Simulation summary

Experiment gives AgTiF6 (P-1) a volume of 14.10 Å³/atom (diffraction). According to r2SCAN, AgTiF6 in P-1 has a volume of 14 Å³ per atom.

According to r²SCAN+rVV10, KInTe2 in I4/mcm has a density of 5.01 g/cm³ and a cohesive energy of 3.03 eV/atom.

At the the study of doping limits (r²SCAN, against HSE06's band edges) level, AgAlSnS4 in P4122 shows a p-type doping limit above the valence-band top of 0.79 eV and a n-type doping limit below the conduction-band bottom of -0.02 eV.

At the r2SCAN level, NaCo3O6 in C2/m shows a volume of 11 Å³ per atom.